Within r2SCAN0, Mg₂Ga₃AlO₈ (space group Cm, #8) is found to have a calculated widest gap near the Fermi level of 5.551 eV and a calculated gap between filled and empty levels of 5.551 eV.
Within BLYP, neutral Va_O (site 2 of 4) in Hf₂TiSiO₈ (space group Cmm2, #35) (24-atom cell) is found to have a calculated widest gap near the Fermi level of 2.002 eV and a calculated gap between filled and empty levels of 0.045 eV.
Within HSE06@PBE, neutral Va_S (site 4 of 6) in WMo₂S₆ (space group Cm, #8) (27-atom cell) is found to have a calculated widest gap near the Fermi level of 0.916 eV and a calculated gap between filled and empty levels of 0.916 eV.
Within HSE06, Zn_Al (site 1 of 2) in InAl₅N₆ (space group P31m, #157) (1 in 15) is found to have a calculated widest gap near the Fermi level of 3.098 eV, a calculated gap between filled and empty levels of 0.780 eV, a net spin moment of the cell of 1 μB and a largest spin moment on one atom of 0.404 μB.
Al₅PAs₃Sb (space group R3m, #160) was studied in LDA, where its calculated widest gap near the Fermi level equals 0.489 eV and its calculated gap between filled and empty levels equals 0.489 eV.
Within PBEsol, GaAl₃N₄ (space group P4̄3m, #215) is found to have a calculated widest gap near the Fermi level of 3.312 eV and a calculated gap between filled and empty levels of 3.312 eV. As measured, Al0.75Ga0.25N (alloy, wurtzite, P63mc) has a band gap of 5.25 eV (film, 300 K, deep-UV photoluminescence).
Ga_Si (site 1 of 2) in YSi₂NbO₈ (space group I4̄m2, #119) (25% Ga) was studied in HSE06, where its calculated widest gap near the Fermi level equals 3.317 eV, its calculated gap between filled and empty levels equals 0.000 eV, its net spin moment of the cell equals 1 μB and its largest spin moment on one atom equals 0.134 μB.
Within HSEsol, Al₂SbAs (space group P4̄m2, #115) is found to have a calculated widest gap near the Fermi level of 1.271 eV and a calculated gap between filled and empty levels of 1.271 eV.
Sb_Ge (next to 4 Si) in Ge₂Si (space group I4̄m2, #119) (5% Sb) was studied in LDA, where its calculated widest gap near the Fermi level equals 0.442 eV and its calculated gap between filled and empty levels equals 0.000 eV.
Within PBE0@PBE, neutral Va_O (site 1 of 4) in Mg₇ZnO₈ (space group C2/m, #12) (32-atom cell) is found to have a calculated widest gap near the Fermi level of 2.953 eV and a calculated gap between filled and empty levels of 2.953 eV.
In3GaN4 (space group Pm) was studied in HSE03, where its calculated widest gap near the Fermi level equals 0.893 eV and its calculated gap between filled and empty levels equals 0.893 eV.
Within HSE06+D3(BJ), neutral Va_Si in SiC (space group I4̄m2, #119) (under +1% of biaxial strain in the (001) plane, 32-atom cell) (remark: doubtful) is found to have a calculated widest gap near the Fermi level of 0.918 eV. In experiments on undoped SiC (phase not stated), the band gap is 2.3 eV (298 K, one of two polymorphs).
In₂GaAlN₄ (space group I4̄2m, #121) was studied in PBEsol, where its calculated widest gap near the Fermi level equals 0.621 eV and its calculated gap between filled and empty levels equals 0.621 eV.
Within PBEsol, Ga_Zr in HfZrO₄ (space group Cmmm, #65) (25% Ga) is found to have a calculated widest gap near the Fermi level of 3.248 eV and a calculated gap between filled and empty levels of 0.000 eV.
GeSi₃O₈ (space group Cmmm, #65) was studied in HSE06, where its calculated widest gap near the Fermi level equals 5.981 eV and its calculated gap between filled and empty levels equals 5.981 eV.
Pb_Al (site 1 of 2) in YTiAl₂O₆ (space group R3, #146) (12.5% Pb) was studied in r²SCAN, where its calculated widest gap near the Fermi level equals 1.617 eV and its calculated gap between filled and empty levels equals 0.000 eV.
Within HSE06@PBE, neutral Va_Se (site 2 of 3) in Al₂Se₃ (space group Cc, #9) (30-atom cell) is found to have a calculated widest gap near the Fermi level of 2.377 eV and a calculated gap between filled and empty levels of 2.377 eV. When undoped Al2Se3 (Cc) is measured, the band gap is 3.1 eV.
Mg₃AsSb (space group Pm, #6) was studied in PBEsol, where its calculated widest gap near the Fermi level equals 0.378 eV and its calculated gap between filled and empty levels equals 0.378 eV.
Within PW91, neutral Va_Se (site 2 of 3) in Zn₂SSe (space group P3m1, #156) (36-atom cell) is found to have a calculated widest gap near the Fermi level of 1.436 eV and a calculated gap between filled and empty levels of 1.436 eV.
Neutral Liᵢ in Li₈PbO₆ (space group R3̄, #148) (30-atom cell) was studied in PBEsol, where its calculated widest gap near the Fermi level equals 2.402 eV and its calculated gap between filled and empty levels equals 0.000 eV.
Neutral Va_O in sinoite (Si₂N₂O) (40-atom cell) was studied in HSE06@PBE, where its calculated widest gap near the Fermi level equals 5.736 eV and its calculated gap between filled and empty levels equals 5.736 eV.
Within PBE+D4, neutral Cuᵢ in Ga₅AlN₆ (space group Cm, #8) (36-atom cell) is found to have a calculated widest gap near the Fermi level of 1.718 eV and a calculated gap between filled and empty levels of 0.000 eV.
Cl_Se in Ca₄Te₃Se (space group Pm3̄m, #221) (1 in 4) was studied in PBEsol, where its calculated widest gap near the Fermi level equals 1.560 eV and its calculated gap between filled and empty levels equals 0.000 eV.
Within PBE, O_N in BaSrNBr (space group R3m, #160) (1 in 7) is found to have a calculated widest gap near the Fermi level of 1.442 eV and a calculated gap between filled and empty levels of 0.000 eV.